formula	space group	system	theory	remark	result	lab value
orthorhombic Sr2AgAuCu2Si4	C222	-	HSE06 hybrid DFT	-	bulk elastic modulus 84 GPa	-
rhombohedral MgGa2HfO6	R3	-	HSE06+BSE	-	real part of the complex refractive index at 589 nm with excitonic effects 2.067	-
Mg3HgZn4S8	P3m1	-	PET-MAD-S 1.6 (machine-learned potential)	-	bulk elastic modulus 65 GPa	-
CaAs2N4	Cc	-	DFT (PBEsol)	-	bulk elastic modulus 72 GPa	-
rhombohedral Al4Te2SeS	R3m	-	rVV10	-	average volume per atom 28 Å³/atom	-
K2Li4LaAcAs4	C2/m	-	DFT (PBEsol)	-	average volume per atom 25 Å³/atom	-
SrLuO4	Cm	-	HSE06 hybrid DFT	doubtful: a missing or small moment may come from starting with too little spin, or none	minimum optical phonon frequency ω_min at the Γ point (imaginary modes negative) -170.2 1/cm	-
tetragonal BiSbO4	I41/a	-	DFT (PBEsol)	-	static dielectric constant ε_0 35	BiSbO4 (C2/c): static permittivity = 19.3 (powder, microwave dielectric measurement)
monoclinic MgHfSiO5	Cc	at 8 GPa	HSE06 hybrid DFT	-	calculated electronic band gap 6.3 eV	-
monoclinic Pb4CdTe3Se2	C2/m	-	r2SCAN meta-GGA	-	electron effective mass m* 0.19 m_e	-
tetragonal LaEr2Ga	P4/mmm	-	r²SCAN+SOC	doubtful	density of states N(E) averaged over approximately E_F ± 0.2 eV 1.899 states/eV per atom	-
monoclinic MoTiCN	P2/m	-	HISS	-	calculated electronic band gap 0.0 eV	-